Computed values

When AsB7P6 in C2 is calculated with r2SCAN, the atomic volume is 11.9 Å3/atom.
When Be3CdSe4 in P2_1 is calculated with r²SCAN+rVV10, the atomic volume is 19.4 Å3/atom.
When InPS4 in I-4 is calculated with r²SCAN+rVV10, the atomic volume is 24.0 Å3/atom. Measurements on InPS4 (I-4) find a volume of 23.87 Å³/atom (diffraction).
When Hf2SnSi in Pmma is calculated with r2SCAN, the atomic volume is 19.7 Å3/atom.
When Ga2SeTe in R3m is calculated with HSE06+D3, the atomic volume is 26.2 Å3/atom.
When Nb2Ge in Pnma is calculated with r2SCAN, the atomic volume is 17.1 Å3/atom.
We ran r2SCAN on B12Cs2F48Mg5 in P-1 and found that its atomic volume is 15.8 Å3/atom.
We ran PBEsol on K2O5Th2 in C2/m and found that its atomic volume is 19.6 Å3/atom.
When AgCr2F7 in P-1 is calculated with r2SCAN, the atomic volume is 14.1 Å3/atom.
We ran r²SCAN+rVV10 on C6La in P6_3/mmc and found that its atomic volume is 11.1 Å3/atom.
When CsNa2P8Ta in P4/nnc is calculated with r²SCAN+rVV10, the atomic volume is 26.6 Å3/atom.
We ran r2SCAN on C24CuNb48 in P-31m (non-spin-polarized) and found that its atomic volume is 14.0 Å3/atom.
When As8Sn2Sr4Th3 in R-3m is calculated with HSEsol, the atomic volume is 28.2 Å3/atom.
We ran r2SCAN on H2MgO6V2 in Pnma and found that its atomic volume is 9.3 Å3/atom.
We ran r2SCAN on Cs2Ge3Pt4Si in Cmcm and found that its atomic volume is 26.2 Å3/atom.
When Al12O17 in Cm is calculated with r2SCAN, the atomic volume is 10.7 Å3/atom.